First-principles data

| compound | symmetry | system | method | remark | result | measured |
|---|---|---|---|---|---|---|
| InAl₃AsPSb₂ | Pmm2 | - | r²SCAN | - | volume 26.7 Å³ per atom | - |
| (112̄0) In₂GaAl₂P₅ surface | R3m | 6.0 Å thick film | PBE | - | ionization energy 5.36 eV | - |
| (112̄0) zinc tin antimonide surface | R3m | 6.7 Å thick film | PBEsol | - | density of states within about 0.2 eV of the Fermi level 0.484 states/eV per atom | - |
| (100) In₃Ga₂As₄Sb surface | Imm2 | 8.5 Å thick film | PBEsol | - | surface energy 0.52 J/m² | - |
| BaSrHfTiO₆ | I4̄ | Ti-site Sb, 1/4 substitution | PBEsol | doubtful: the moment doesn't fit the electron count, so bands are partly filled on this k-mesh | calculated widest gap near the Fermi level 2.793 eV; calculated gap between filled and empty levels 0.000 eV | - |
| B1 cesium hydride | - | - | PBEsol | - | volume 30.6 Å³ per atom | volume 32.40 Å³/atom (diffraction) |
| Co6MoSi6 | P6/mmm | (10-11) surface, 3.7 Å film | PBE | - | density of states within about 0.2 eV of the Fermi level 1.101 states/eV per atom | - |
| Al₅PAs₃Sb | Imm2 | - | r²SCAN | doubtful | electron effective mass 0.37 electron masses | - |